DFT results

With DFT-HSE06, we obtain for NaIn3P2Te2 in P-4m2 (-3% biaxial strain in the (001) plane) a lowest q = 0 optical phonon frequency ν_opt (minus sign if imaginary) of 23.71 1/cm. Calculations on GaF3 in R-3c with PET-OMAD-S (machine-learned potential) yield an incompressibility of 36 GPa. Experimentally, it has a bulk modulus of 28 GPa (powder, angle-dispersive X-ray diffraction up to 10 GPa). With r2SCANh, we obtain for Cu₃TaSe₂Te₂ in Cmm2 a computed minimum direct band gap of 2.422 eV. Calculations on Ir2CuZn5 in I4/mmm with MACE-MPA-0 (machine-learned potential) yield an incompressibility of 159 GPa. Calculations on intermetallic Sc₄TiVPd₆ in C2/m with DFT-r2SCAN (remark: doubtful) yield an average volume per atom of 17 A^3/atom. With r2SCAN+rVV10, we obtain for MoOBr₂I₂ in C2/m (-0.75% (001) biaxial strain) a longest I bond length in the first coordination shell of 2.716 Å and an ε⊥ (normal to the (001) plane) of 0.328 %. Calculations on Sn₃Mg₃S₅Te in P3m1 with DFT-r2SCAN yield a heat of formation of -0.9 eV per atom. With SOGGA11, we obtain for Ca4AuCu in I422 an average volume per atom of 32 A^3/atom.